We ran PBEsol on intermetallic Mn<sub>2</sub>CuAuIn<sub>8</sub> (P422) (remark: doubtful: it includes the strain energy of another functional's geometry) and found that its enthalpy of formation is 0.02 eV/atom. When Nb3V3Sn2 (R32) (-0.8% biaxial strain in the (0001) plane) is calculated with PBE, the mean density of states in a window of roughly ±0.2 eV centred on E<sub>F</sub> is 1.388 states/eV per atom. When In4Al2N3As3 (Cm) is calculated with SevenNet-l3i5 (machine-learned potential) (remark: without LO-TO splitting), the ω<sub>max</sub>(Γ) is 592 cm^-1. We ran GFN1-xTB (tight binding) on AlB<sub>5</sub>N<sub>3</sub>As<sub>3</sub> (C2) and found that its conduction-band effective mass is 0.42 mₑ. We ran AM05 on LuAP (Imma) (sheared by +4.5% between the [100] and [010] axes) and found that its calculated direct gap E<sub>g</sub>,dir is 4.636 eV. When a two-dimensional crystal of Hf<sub>2</sub>SnS<sub>6</sub> (hafnium tin sulfide) (constrained to the Hf<sub>2</sub>TiS<sub>6</sub> lattice) is calculated with rev-vdW-DF2, the calculated band gap is 0.94 eV. We ran r²SCAN on ordered MnSe<sub>0.5</sub>Te<sub>0.5</sub> (P-6m2) (biaxially strained by +0.8% in the (0001) plane) and found that its net spin moment is 0.00 μB/atom. When beryllium oxide (F-43m) (biaxially strained by +1.6% in the (111) plane) is calculated with GW (G0W0 from PBE), the calculated band gap is 9.18 eV. Experimentally, unstrained BeO (wurtzite, P63mc) has a band gap of 10.6 eV.